DFT results

1. CuAl2-type iron digermanide, at 3 GPa: AM05 density of states within about 0.2 eV of the Fermi level 0.498 states/eV per atom, spin polarisation near the Fermi level -24.22 %, largest spin moment on one atom 1.253 μB [experiment: FeGe2 (I4/mcm) at ambient pressure: ordered moment 1 μB (for Fe, 4.2 K, approximate)]
2. Hf2CS [R3m, #160]: OFR2 (remark: doubtful: it includes the strain energy of another functional's geometry) energy of formation -1.49 eV per atom
3. Na4BaAs2 [R-3m]: vdW-DF-cx hole mass (harmonic mean over directions) 0.617 m_e, shear modulus (Hill average) 17.36 GPa, Young's modulus (Hill average) 42.85 GPa, elastic constant C11 57.69 GPa, elastic constant C12 18.40 GPa
4. hexagonal zinc selenide, (10-10) in-plane biaxial strain of -4.5%, no out-of-plane cell relaxation: r²SCAN+D4 (remark: without LO-TO splitting) top optical phonon 260 cm⁻¹ [experiment: unstrained ZnSe (zinc blende, F-43m): highest zone-centre phonon 205 cm⁻¹ (powder, 300 K, Raman scattering)]
5. Pb3CdSe2Te2 [R-3m, #166]: DFT-HSE06 lattice constant a 4.398 Å, lattice constant c 43.12 Å, density 7.914 g/cm³, mean distance to the nearest neighbour 3.079 Å
6. CsRbPb2I6 [Pmn21, #31]: AM05 (remark: doubtful: it includes the strain energy of another functional's geometry) energy of mixing from CsPbI3 and RbPbI3 in the Pnma structure -0.096 meV/atom
7. KBeSb [P63/mmc, #194]: WC lowest optical phonon at the zone centre (negative if imaginary) 45.71 cm⁻¹
8. MgLaAg2Cu2 [P-3m1], on the lattice of MgLaAg2Zn2: PET-MAD-S 1.6 (machine-learned potential) lowest optical phonon at the zone centre (negative if imaginary) 63.45 cm⁻¹
9. Te2Se [P63mc, #186]: r²SCAN+D3(BJ) (remark: without LO-TO splitting) top optical phonon 204 cm⁻¹
10. RbKBr2F2 [Cmcm, #63]: DFT-HSE06 longitudinal speed of sound in a polycrystal 2.897 km/s, transverse speed of sound in a polycrystal 1.393 km/s, elastic Debye temperature 156.8 K
11. BeCdO2 [I-42d, #122], uniaxially strained by +1% along [100]: DD-PBE0 computed smallest direct gap 3.293 eV
12. HgZn2S2Se [Imm2, #44]: PET-OMat-S (machine-learned potential) energy of formation -0.55 eV per atom